* AlGaS$_{3}$ [No. 9]: PW91 computed band-gap energy 2.29 eV
* TaNbN2 [Cm], W substituting for Ta (site 2 of 2), 1 in 8: RPBE computed largest E$_{g}$ near the Fermi energy 0.479 eV, computed energy separation between the highest filled and lowest empty states 0.000 eV
* BiSbS$_{3}$ [No. 160], 2D sheet, 1 layer: DFT (LDA) (remark: doubtful) IP 6.29 eV
* argentic oxide [No. 131], nitrogen incorporated on the oxygen sublattice (NO), 6.25% N: DFT-r2SCAN density of states N(E) averaged over approximately E$_{F}$ ± 0.4 eV 0.468 states/eV per atom
* VTiNb$_{2}$Se$_{8}$ [No. 12]: DFT-PBEsol V/N 20.4 Å3/atom
* zinc-blende CdTe [F-43m], (110) surface, 4.6 Å film: DFT-PBEsol mean nearest-neighbour (NN) spacing 2.731 Å, distance between the top and bottom atomic planes of the slab 2.808 Å, minimum atomic pair distance r$_{min}$ 2.731 Å
* rhombohedral lanthanum aluminium oxide [No. 167]: DFT-PBE V/N 11.1 Å3/atom; vs lab value: volume = 10.85 Å³/atom (diffraction)
* CrMo$_{2}$NbN$_{4}$ [No. 187]: DFT-PBE density of states N(E) averaged over approximately E$_{F}$ ± 0.4 eV 0.470 states/eV per atom
* lead monosulfide [No. 139], under -0.5% of biaxial strain in the (001) plane: DFT-PBE computed largest E$_{g}$ near the Fermi energy 0.468 eV, computed energy separation between the highest filled and lowest empty states 0.468 eV; vs lab value: unstrained PbS (Fm-3m): band gap = 0.42 eV (300 K)
* Nb$_{2}$TaN$_{3}$ [No. 38], (010) face, 7.3 Å film: DFT-PBEsol surface energy 3.29 J m-2
* WMo6 [R-3]: SevenNet-0 (machine-learned potential) C$_{44}$ 34.40 GPa, Poisson's ratio (Hill) 0.479, aggregate compressional wave velocity V$_{P}$ 4.952 km/s, transverse elastic wave velocity in the polycrystal 1.004 km/s, Debye temperature Θ$_{D}$ from the average sound velocity 135.7 K
* InSc$_{2}$Y$_{2}$N$_{5}$ [No. 160]: DFT-r2SCAN length of lattice vector a 3.332 Å, lattice parameter c 40.32 Å
* aluminium diboride, (10-11)-oriented film, about 12 Å thick, with Mg for the outermost Al: DFT-PBE E$_{vac}$ − E$_{F}$ 3.93 eV
* Bi2SeS2 [Pnma]: DFT-r2SCAN static dielectric constant κ 60.5
* GaAlAs2, (11-20) film, about 8 Å thick ({110} on the underlying cubic axes), with Sb for the outermost As: DFT-PBE IP 4.40 eV
* GeBi$_{2}$S$_{2}$Te$_{2}$ [No. 160]: DFT (LDA) shear modulus (VRH average) 29.25 GPa, isotropic Young's modulus in the Voigt–Reuss–Hill (VRH) scheme 72.43 GPa, C$_{11}$ 100.2 GPa, C$_{12}$ 28.18 GPa, C$_{13}$ 30.23 GPa, C$_{33}$ 54.01 GPa